Calculated properties

Calculations on InBr3 in C2/m with perturbation theory for the dielectric response (r²SCAN) yield an optical dielectric constant entering the Fröhlich polaron model of 3.81.
Calculations on LiMgPd in Pnma with PBE yield a net magnetization of 0.0 μB/atom.
With PBEsol, we obtain for YCd2 in P6/mmm an E_form of -0.4 eV/atom.
With r2SCAN, we obtain for Sc2Cu2In in P4/mbm an atomic volume of 18 Å3/atom.
Calculations on BaNb3O7 in I-4m2 with r²SCAN, for the best-conducting or the mean polarisation yield a lowest plasmon excitation energy (polarization-averaged or polarized along the best-conducting direction) of 2.37 eV.
Calculations on LuAlO3 in Pnma with r²SCAN+rVV10 yield a net magnetization of 0.0 μB/atom.
With r²SCAN, of the electrons alone, at long wavelengths, we obtain for α-TeO2 in P41212 an index of refraction (n) of 2.240 and a Δn of 0.141. When it is measured, the refractive index is 2.26 (at 633 nm) and the size of the birefringence is 0.16 (paratellurite, single crystal, at 589 nm).
With r2SCAN, we obtain for Li4MgSi2 in R3m an E_form of -0.2 eV/atom.
Calculations on Be2SiS4 in I-42m with r2SCAN yield an isochoric thermal pressure coefficient γ_V at 300 K from r²SCAN of 1.45 MPa/K and a r2SCAN-calculated strength of the thermoelastic relaxation at 300 K of 5.22 parts per thousand.
With PBE, we obtain for Cs2As2N in Fmmm an E_form of -0.1 eV/atom.
Calculations on VMo2Re in F-43m with r2SCAN yield a calculated bandgap energy of 0.0 eV.
Calculations on Na2Ta4O11 in R-3c with HSE06 yield a calculated bandgap energy of 5.0 eV. When it is measured, the band gap is 4.3 eV (powder).
With anisotropic Eliashberg theory in PBEsol, we obtain for C49 HfSi2 in Cmcm a superconducting transition temperature from anisotropic Eliashberg theory of 0.0 K.
Calculations on BeCN2 in Fmm2 with r2SCAN yield an atomic volume of 12 Å3/atom.
With r2SCAN, we obtain for Ba2Cu3Ag in P-3m1 an E_form of 0.0 eV/atom.
Calculations on hexagonal Fe2P with PBE yield a net magnetization of 1.0 μB/atom. In experiments on Fe2P (P-62m), the saturation moment per atom is 0.98 μB (hexagonal).